[GGA-PBEsol] gamma-TaNO: average volume per atom = 13 Å^3/atom; vs experiment: volume 13.51 Å³/atom (diffraction)
[PET-MAD-S 1.6 (machine-learned potential)] Cs4SnPb3I12 (space group Im-3m): average volume per atom = 50 Å^3/atom
[r²SCAN] monoclinic Hg2Cd2TeSSe2 (space group Pm) (remark: doubtful: it includes the strain energy of another functional's geometry): ΔH_mix relative to CdHgSSe (R3m) and CdHgTeSe (R3m) = 9.041 meV/atom
[r²SCAN] KCNS (space group Pbcm), (010) surface, 6.6 Å film: surface energy = 0.2 J m⁻²
[LDA] trigonal Sn2SiGe3 (space group P3m1), neutral interstitial tin (Sn(i)), 24-atom supercell, referenced to the pure elements: defect formation energy = 2.9 eV
[r²SCAN] (100) monoclinic Ta5ZrC6 surface (space group C2/m), 14.4 Å slab: electronic DOS in a window of about ±0.2 eV centered on the Fermi energy = 0.352 states/eV per atom
[GGA-PBEsol] (001) α-VSr2O4 surface, 6.3 Å slab: avg. NN distance rNN = 2.121 angstrom, vertical distance between the film's topmost and bottommost nuclei = 3.932 angstrom, shortest interatomic distance = 1.891 angstrom
[GGA-PBE] PtPd2SeS5, 2D sheet (remark: doubtful): electron affinity (EA) = 5.0 eV